Computed values

| compound | symmetry | case | functional | result | experiment |
|---|---|---|---|---|---|
| P2Pb2Se6 | R-3 | - | r2SCAN+rVV10 | enthalpy of formation -0.37 eV atom⁻¹ | - |
| Mg2N3Ta | C2/m | - | DFT (r2SCAN) | average volume per atom 10.4 A^3/atom | - |
| TiCl2F | Immm | - | DFT (r2SCAN) | mass per unit volume 2.70 g/cc; E_hull (compound itself excluded from the hull) -38 meV per atom; cohesive energy E_c 4.57 eV atom⁻¹ | - |
| B3CeOs5 | Pm | - | DFT (r2SCAN) | magnetic moment 0.00 μB per atom | - |
| cubic perovskite EuH3Li | - | - | DFT (PBE) | average volume per atom 10.3 A^3/atom | volume 10.87 Å³/atom (diffraction) |
| clinosafflorite (As2Co) | - | - | DFT (r2SCAN) | average volume per atom 15.3 A^3/atom | volume 15.42 Å³/atom (diffraction) |
| BrNaO4 | Cmcm | - | DFT (PBE) | average volume per atom 16.2 A^3/atom | - |
| orthorhombic GeSe | - | - | r2SCAN+rVV10 | theoretical lowest direct bandgap 1.03 eV | smallest direct gap 1.21 eV (orthorhombic layered, 300 K, photoreflectance) |
| FeInO5Sr2 | Ima2 | - | DFT (r2SCAN) | enthalpy of formation -2.35 eV atom⁻¹ | - |
| chalcopyrite CdP2Si | - | - | DFT (r2SCAN) | average volume per atom 21.2 A^3/atom | - |
| AgLi2P2Y | P3m1 | - | hybrid DFT (HSE06) | theoretical lowest direct bandgap 1.92 eV | - |
| wolframite-type MnO4Re | P2/c | - | DFT (r2SCAN) | average volume per atom 11.2 A^3/atom | - |
| Cl4K2Mn | I4/mmm | - | r2SCAN+U | average volume per atom 28.1 A^3/atom | - |
| Co5Ga3 | Immm | - | DFT (r2SCAN) | mass per unit volume 8.99 g/cc; E_hull (compound itself excluded from the hull) 29 meV per atom; cohesive energy E_c 4.13 eV atom⁻¹; DOS at E_F 0.56 per eV per atom | - |
| zinc-blende CoO | F-43m | start: HSE06 | G0W0@HSE06 | HSE06+G0W0 band gap 2.63 eV; G0W0/HSE06 lowest spin-allowed direct bandgap 2.73 eV; energy separation between spin-up and spin-down conduction band minima from one-shot GW on HSE06 0.00 eV; valence band edge spin splitting (HSE06+G0W0) 0.00 eV | - |
| AuRh2U3Zn3 | P-62m | element: H | DFT (r2SCAN) | average binding energy E_b of the hydrogen filling the structure 0.08 eV | - |